Simulation summary

According to DFT (LDA), alpha-GeS has a formation energy of -0.39 eV per atom. When it is measured, the formation enthalpy is -69 kJ/mol (298 K).
At the DFT (LDA) level, AlB3As4 [Pmm2] (remark: doubtful: it includes the strain energy of another functional's geometry) shows a formation energy of 0.45 eV per atom.
At the DFT (PBEsol) level, Cd3Pt3Ge2 [Pmm2] shows a formation energy of -0.10 eV per atom.
According to DFT (PBE), Al2CuPt [P-3m1] has a formation energy of -0.40 eV per atom.
At the DFT (PBE) level, rutile-type WO2 shows a formation energy of -1.90 eV per atom. Measurements on WO2 (P21/c) find a formation enthalpy of -589.6 kJ/mol (298 K, Kubaschewski thermochemical tables).
According to SCAN, SnTeO5 [Amm2] (remark: doubtful: it includes the strain energy of another functional's geometry) has a formation energy of -1.17 eV per atom.
At the DFT (PBEsol) level, KLuIrO4 [I4mm] shows a formation energy of -1.82 eV per atom.
According to MACE-MPA-0+D3(BJ) (machine-learned potential), ZrY2O5 [C2/c] has a formation energy of -3.67 eV per atom.
At the MACE-MPA-0+D3(BJ) (machine-learned potential) level, elpasolite LaLiCs2I6 shows a formation energy of -1.81 eV per atom.
According to SevenNet-l3i5 (machine-learned potential), InScO3 [R32] has a formation energy of -2.53 eV per atom.
At the DFT (LDA) level, Hf2SrPbO6 [Amm2] shows a formation energy of -3.35 eV per atom.
According to MACE-MPA-0 (machine-learned potential), Zn4SSeTe2 [R3m] has a formation energy of -0.58 eV per atom.